Task: estimate the r2SCAN+rVV10 result for In3SbTe2 (IST) (I4/mmm, #139).
Answer: atomic volume 29 A^3/atom

Q: What does r2SCAN, for the best-conducting or the mean polarisation give for AsPd (Fm-3m, #225) (remark: above a zero of ε1 at 4.05 eV that is too damped to count)?
A: The lowest plasmon energy for the electric field along the most conductive direction or averaged over directions is 8.32 eV.

Task: estimate the GGA-PBEsol result for Zr2NbP3 (P63/mmc).
Answer: formation energy per atom -1.2 eV atom⁻¹

Q: What does r2SCAN+rVV10 give for As2BaLi2 (I4/mmm, #139)?
A: The formation energy per atom is -1.0 eV atom⁻¹.

Task: estimate the GGA-PBEsol result for BO3Sb (P2_1/c, #14).
Answer: magnetization M 0.0 μB/atom

Task: estimate the r2SCAN+rVV10, for the best-conducting or the mean polarisation result for Ba2CaHg2 (P4/mbm, #127) (remark: above a zero of ε1 at 3.72 eV that is too damped to count).
Answer: lowest plasmon energy for the electric field along the most conductive direction or averaged over directions 7.20 eV

Task: estimate the GGA-PBEsol result for InLi (Pm-3m, #221).
Answer: ω_log 8.7 meV, defect-free London length λL 31 nm, ξ_clean 574 nm, Fermi-surface variation of the superconducting energy gap Δ 34 % and λep⟨(ħω)²⟩ 166 meV²

Task: estimate the HSE06 result for GeSSe3Sr3 (R3m, #160).
Answer: theoretical VBM–CBM gap 1.7 eV

Task: estimate the GGA-PBE result for AsHfNi (Pnma, #62).
Answer: lowest Drude plasma frequency in any crystal direction 2.26 eV, plasma frequency maximized over polarization directions 3.17 eV, rms group velocity of electrons at the Fermi energy 2.95 10⁵ m/s, resistivity–mean free path product 21.2 10⁻¹⁶ Ω m², ρλ along the best axis 15.0 10⁻¹⁶ Ω m² and ρ × λ (worst-case axis) 29.0 10⁻¹⁶ Ω m²

Q: What does GGA-PBEsol give for AlBMo2 (P6_3/mmc, #194)?
A: The atomic volume is 13 A^3/atom.

Q: What does r²SCAN give for HfIr2Mg (P4/mmm, #123)?
A: The atomic volume is 16 A^3/atom.

Task: estimate the r²SCAN result for Na2CaHfO4 (Cm).
Answer: magnetization M 0.0 μB/atom

Q: What does r2SCAN+rVV10 give for GeI3Li (P1, #1)?
A: The density is 4.67 g/cm³, the decomposition energy ΔEd (compound minus competing phases) is 31 meV atom⁻¹ and the cohesive energy (E_coh) is 2.71 eV atom⁻¹.

Q: What does GGA-PBEsol give for AlGe2Nb12Sb (Fm-3, #202)?
A: The K0 is 182 GPa.

Task: estimate the r2SCAN, harmonic result for AgBiRb2 (Cmcm, #63) (element: Rb).
Answer: lowest Γ-point optical phonon frequency (r2SCAN, negative if imaginary) 27 1/cm, ω_max(Γ) (r2SCAN, no LO-TO splitting) 163 1/cm, lowest cell-doubling phonon frequency (r2SCAN, negative if imaginary) 15 1/cm, wavenumber of the largest imaginary mode at the r²SCAN level (written as negative, 0 if absent) 0 1/cm, upper limit of the r2SCAN phonon spectrum 167 1/cm and r2SCAN phonon frequency averaged over all modes 65 1/cm

Experiment gives BeLiSb (P63mc) a volume of 16.78 Å³/atom (diffraction).
Q: What does r²SCAN give for BeLiSb (P6_3mc, #186)?
A: The atomic volume is 17 A^3/atom.

Q: What does HSE06 give for Ba2InNbO6 (barium indium niobate) (Fm-3m, #225)?
A: The theoretical VBM–CBM gap is 5.1 eV.

Q: What does r²SCAN give for AsLiMn (P4/nmm, #129)?
A: The theoretical VBM–CBM gap is 0.8 eV.

Q: What does r²SCAN give for HgLi2Mg (F-43m, #216)?
A: The magnetization M is 0.0 μB/atom.

Q: What does HSE06 give for TlTcO4 (P21/c)?
A: The theoretical min. direct gap is 3.25 eV and the theoretical SOC-corrected band gap is 3.19 eV.

Q: What does r2SCAN+rVV10 give for Cd2Ru(CN)6 (cadmium hexacyanoruthenate(II)) (P-31m, #162)?
A: The magnetization M is 0.0 μB/atom.

Task: estimate the r²SCAN result for K4P2S6 (C2/m, #12).
Answer: density 1.82 g/cm³ and cohesive energy (E_coh) 3.37 eV atom⁻¹

Q: What does r²SCAN give for P3V (Pnma, #62)?
A: The atomic volume is 15 A^3/atom.

Task: estimate the phonons at Γ and the response to a field (r2SCAN+rVV10) result for Al2Te6Zn3 (R3, #146).
Answer: zero-frequency dielectric constant ε(0) given to AMSET 9.9 and effective polar optical phonon energy 25 meV